Calculations on the magnesium cobalt carbide MgCo22C6 (space group No. 225) with PBE yield a net spin moment of 0.87 μB per atom.
With MACE-MPA-0 (machine-learned potential), we obtain for tetragonal BaTiO3 a cell volume per atom of 13.4 Å³ per atom. When it is measured, the volume is 12.86 Å³/atom (diffraction).
Calculations on Co2GeSi (space group No. 4) (ε_[010] = +1%, uniaxial) with CHGNet 0.3.0 (machine-learned potential) yield a cell volume per atom of 11.7 Å³ per atom.
Calculations on 3R-MoSSe (+2% [11-20] uniaxial strain, lateral dimensions fixed) with HSE06@PBE yield a calculated minimum vertical band gap of 2.030 eV.